Task: estimate the MACE-MPA-0+D3(BJ) (machine-learned potential) result for KScTi2O6 (space group Amm2, orthorhombic).
Answer: cell volume per atom 11.9 Å3/atom

Q: What does PBE give for WC-type molybdenum mononitride (space group P-6m2, hexagonal)?
A: The cell volume per atom is 10.2 Å3/atom.
Experiment gives MoN (P63mc) a volume of 10.01 Å³/atom (diffraction).

Task: estimate the revPBE result for ordered Hf0.5Zr0.5O2 (space group P-4m2, tetragonal).
Answer: cell volume per atom 11.7 Å3/atom

Task: estimate the PBE result for scandium niobate (space group I-4m2, tetragonal).
Answer: cell volume per atom 13.6 Å3/atom

Q: What does PBE give for LiZr2NiIn (space group Cmmm, orthorhombic)?
A: The cell volume per atom is 18.5 Å3/atom.

Task: estimate the r²SCAN result for LaIrGe (space group I41md, tetragonal).
Answer: cell volume per atom 22.7 Å3/atom

Task: estimate the PBEsol result for Hf2ZrSiO8 (space group Amm2, orthorhombic).
Answer: cell volume per atom 10.6 Å3/atom

Task: estimate the PBEsol result for PdAgCuSb (space group P3m1).
Answer: cell volume per atom 17.2 Å3/atom